Task: estimate the GGA-PBE result for AlLuO3 (space group P3m1).
Answer: average volume per atom 12.1 Å³/atom

Task: estimate the PBE+D3(BJ) result for Nb2S3Te (space group No. 156).
Answer: density 5.615 g/cm3, mean nearest-neighbour distance 2.517 Å, unit-cell edge length a 3.378 Å, unit-cell parameter c 12.26 Å and average Nb-site bond length (6 nearest neighbors) 2.550 Å

Task: estimate the GGA-PBEsol result for ScCuMn2S4 (space group No. 123).
Answer: density of states within about 0.2 eV of the Fermi energy 0.512 states/eV per atom, near-E_F spin polarization 34.88 % and maximum site-projected spin moment 1.192 Bohr magnetons

Q: What does PBEsol+D3(BJ) give for BiSbSeTe2 (space group No. 160)?
A: The c44 is 42.10 GPa.

Q: What does GGA-PBEsol give for MgCrO3 (space group No. 221)?
A: The formation energy is -1.91 eV/atom.

Task: estimate the DFT-LDA result for Ga4TeSe2S (space group No. 156) (remark: doubtful: it includes the strain energy of another functional's geometry).
Answer: formation energy -0.49 eV/atom

Task: estimate the PBE0 result for ScN (space group No. 194) (-1.5% biaxial strain in the (0001) plane).
Answer: calculated smallest valence-to-conduction band gap at the same k-point 2.904 eV
In the lab, unstrained ScN (rock-salt, Fm-3m) shows a smallest direct gap of 2.1 eV.

Q: What does GGA-PBEsol give for PtNi3GeSi3 (space group Pm) (+2% biaxial strain in the (010) plane, other dimensions held)?
A: The density of states within about 0.2 eV of the Fermi energy is 0.336 states/eV per atom.

Q: What does HSE give for Y2GaN3 (space group No. 156)?
A: The calculated energy gap is 1.98 eV.

Q: What does GGA-PBEsol give for TaVO5 (space group No. 107) (remark: doubtful)?
A: The formation energy is -2.36 eV/atom.

Q: What does PET-OMAD-S (machine-learned potential) give for MoTi7N8 (space group No. 10)?
A: The formation energy is -1.76 eV/atom.

Q: What does rev-vdW-DF2 give for Al2GeSiO7 (space group No. 8)?
A: The m_e* is 0.44 m0.

Task: estimate the PBE+D3(BJ) result for AgInTe2 (space group No. 115) (remark: without LO-TO splitting).
Answer: highest phonon wavenumber at q = 0 (without LO–TO splitting) 172 1/cm
Experiment gives AgInTe2 (I-42d) a highest zone-centre phonon of 168 cm⁻¹ (far-infrared reflectivity).

Task: estimate the HSE03 result for ScAlN2 (space group No. 123) (+1.6% biaxial strain in the (110) plane, other dimensions held).
Answer: calculated smallest valence-to-conduction band gap at the same k-point 1.651 eV

Task: estimate the DFT-LDA result for FeCoPt2B4 (space group Pm) (-0.8% biaxial strain in the (100) plane) (remark: doubtful: the average over energy may be far from the value at the Fermi level itself, and can even change the other way).
Answer: density of states within about 0.2 eV of the Fermi energy 0.233 states/eV per atom

Q: What does PET-OMat-S (machine-learned potential) give for TiSiO4 (space group No. 5) (at 4 GPa)?
A: The average volume per atom is 15.4 Å³/atom.